DFT results

According to PBE+D3, a sheet of Bi2Te3 in R-3m (2 layers) has an ionization potential (IP) of 4.88 eV. Experiment gives Bi2Te3 (R-3m) an ionisation energy of 5.3 eV (photoemission threshold).
According to AM05, v(Si)× (site 1 of 7) in Sn₂GeSi₇ in Cm, No. 8 (30-atom supercell) (remark: doubtful: a label or description may not fit the structure that was computed) has a density of states N(E) averaged over approximately EF ± 0.4 eV of 0.199 states/eV per atom.
At the r²SCAN level, Zn substituting for Ni in Fe2Ni in Immm (1 in 9) shows a density of states N(E) averaged over approximately EF ± 0.4 eV of 0.657 states/eV per atom, a spin polarisation of the electronic states near the Fermi level of -55.27 %, a total spin moment per cell of 55.17 μB and a largest atomic spin magnetic moment of 2.885 μB.
According to PET-OMat-S (machine-learned potential), a CdSe(001) slab in Fm-3m, No. 225 (8.6 Å thick film) has a surface energy γ of 0.24 J/m2.
At the GGA-PBE level, Hf₂Zr₃O₁₀ in I4/mmm, No. 139 shows a lattice parameter a of 3.606 Å and a cell parameter along the c axis of 25.50 Å.
At the HSE06@PBE level, an atomically thin sheet of MoSeTe in Cm, No. 8 (1-layer) shows a calculated bandgap of 1.85 eV.
At the HSE level, Ge(Al) in AlGaMgO₄ in R3m, No. 160 (1 out of 4) (remark: doubtful) shows a total spin moment per cell of 0.500 μB and a largest atomic spin magnetic moment of 0.161 μB.
At the PBE+D4 level, Al(Sb)× in In₃AlN₃Sb in Pmm2, No. 25 (32-atom supercell) shows a density of states N(E) averaged over approximately EF ± 0.4 eV of 0.127 states/eV per atom.
According to WC, a CsCl-type LuAu(110) slab (5.0 Å thick film) has a density of states N(E) averaged over approximately EF ± 0.2 eV of 0.609 states/eV per atom.
At the RPBE level, a (100) film of TaWGe2Si2 (about 8 Å thick (on the ordered crystal's own axes), with Zr for the outermost Ge) shows a calculated bandgap of 0.00 eV.
According to HSE, a Zn₃STe₂(100) slab in I-4m2, No. 119 (6.3 Å thick film) has an electron affinity χ of 3.46 eV.
At the GGA-PBE level, BaPbV2Se6 in P-6m2 shows a theoretical density of 6.216 g/cc, a mean nearest-neighbor separation of 2.699 Å, a lattice parameter a of 6.941 Å, a cell parameter along the c axis of 5.892 Å, an average bond length from Ba to its 12 closest atoms of 3.515 Å and an average bond length from Pb to its 12 closest atoms of 3.505 Å.
According to SevenNet-l3i5 (machine-learned potential), a Cd₃SeTe₂(010) slab in Imm2, No. 44 (13.5 Å thick film) has a surface energy γ of 0.18 J/m2.
According to GGA-PBEsol, a fluorite-type CoSi₂(110) slab in Fm-3m, No. 225 (7.5 Å thick film) has a mean nearest-neighbor separation of 2.295 Å, a film thickness t from the outermost nuclear positions of 5.713 Å and a shortest interatomic distance of 2.292 Å.
At the GGA-PBE level, a film, in (110) orientation, of GaSb (≈9 Å thick, Sb → As substitution at the outermost Sb sites) shows an ionization potential (IP) of 4.54 eV.
At the GGA-PBEsol level, a TiSnSe(11-20) slab in P3m1, No. 156 (6.7 Å thick film) shows a work function φ of 4.32 eV.
At the GGA-PBEsol level, AgHF2 in R-3m shows a calculated bandgap of 1.44 eV.
According to HSE06@PBE, Sr₂ZnN₂ in I4/mmm, No. 139 has a calculated bandgap of 1.75 eV.
At the r²SCAN level, v(Ni)× in L12 CoNi₃ in Pm-3m, No. 221 (32-atom supercell) (remark: doubtful: the cells may be in different spin or electronic states, so their differences needn't come from the stated change) shows a density of states N(E) averaged over approximately EF ± 0.4 eV of 1.098 states/eV per atom, a spin polarisation of the electronic states near the Fermi level of -75.48 %, a total spin moment per cell of 32.48 μB and a largest atomic spin magnetic moment of 2.053 μB.
According to PET-MAD-S 1.6 (machine-learned potential), LaNi2Si in R-3m has a V/N of 17.2 Å^3/atom. When it is measured, the volume is 17.63 Å³/atom (293 K, diffraction).
At the GGA-PBEsol level, Zn substituting for In in AuInGa in F-43m (1 in 8) (remark: doubtful) shows a density of states N(E) averaged over approximately EF ± 0.4 eV of 0.307 states/eV per atom.
According to GGA-PBE, a neutral Ge vacancy (site 1 of 3) in Ge3Si5 in P3m1 (32-atom cell) (remark: doubtful) has a total spin moment per cell of 0.111 μB and a largest atomic spin magnetic moment of 0.030 μB.
According to PBE+D3(BJ), InGaS2 in R3m has a calculated bandgap of 0.95 eV.
At the GGA-PBE level, a film, in (100) orientation, of W₂Mo₃ (roughly 13 Å in thickness, corresponding to a {211} face of the cubic parent) shows a work function φ of 4.11 eV.